Computed values

1. Sc₃Cu₄Si₄ (space group No. 71): r²SCAN mean energy of a set of vacancies 1.87 eV
2. Y₄ZnN₃ (space group No. 194): r²SCAN energy of formation -1.47 eV per atom
3. Cu₂₄Al₇Si (space group No. 44): r²SCAN net moment 0.00 μB per atom
4. β1-Cu₃Al(110) slab: r²SCAN adsorption energy of whole H2O in r2SCAN -0.55 eV
5. Mg₈In₇WF₄₀ (space group No. 5): r²SCAN (remark: the magnetic order is undecided) net moment 0.05 μB per atom
6. TiTaSe(001) slab (space group No. 129): vdW-DF-cx surface energy 0.26 J/m²
7. Cs₃AgSe₂ (space group No. 167): r2SCAN+rVV10 energy of formation -1.07 eV per atom
8. AgInW₂O₈ (space group No. 13): HSE calculated least direct gap 3.52 eV, calculated band gap with spin-orbit coupling 3.36 eV [experiment: AgInW2O8 (P2/c): band gap 3.12 eV (nanostructure, UV-vis diffuse reflectance)]